Simulation summary

1. F6ReSr in R-3, no. 148: LDA (remark: doubtful: it includes the strain energy of another functional's geometry) formation energy -2.9 eV per atom
2. S4SiZn2 in I-42d, no. 122: LDA (remark: doubtful: it includes the strain energy of another functional's geometry) formation energy -0.7 eV per atom
3. C2H8Cl2N4S2Zn in P-1, no. 2: optB88-vdW (remark: doubtful: it includes the strain energy of another functional's geometry) formation energy -0.4 eV per atom
4. FMg6NSi2 in Fm-3m, no. 225: LAK (remark: doubtful: it includes the strain energy of another functional's geometry) formation energy -0.7 eV per atom
5. CrS4Zn2 in P1, no. 1: PET-OMat-S (machine-learned potential) (remark: not the ground state; doubtful: it includes the strain energy of another functional's geometry) formation energy -0.5 eV per atom
6. Br2Cl4TeTl2 in I4/mmm, no. 139: PET-OMat-S (machine-learned potential) formation energy -0.9 eV per atom
7. Ag3Au2Sc2 in C2/m, no. 12: r²SCAN formation energy -0.5 eV per atom
8. Na2Se3Si in P21/c, no. 14: r²SCAN formation energy -1.0 eV per atom
9. ZrTaN2 in Pmma: WC (remark: doubtful: it includes the strain energy of another functional's geometry) formation energy -1.8 eV per atom
10. rubidium uranate (Rb2UO4) in Cmmm, no. 65: SevenNet-l3i5 (machine-learned potential) formation energy -2.6 eV per atom [experiment: Rb2UO4 (I4/mmm): formation enthalpy = -1923 kJ/mol (298.15 K, solution calorimetry)]
11. Co5Zr in F-43m, no. 216: OFR2 (remark: doubtful: it includes the strain energy of another functional's geometry) formation energy -0.1 eV per atom
12. Hg3SSnTe3 in Cm, no. 8: SCAN (remark: doubtful: it includes the strain energy of another functional's geometry) formation energy -0.1 eV per atom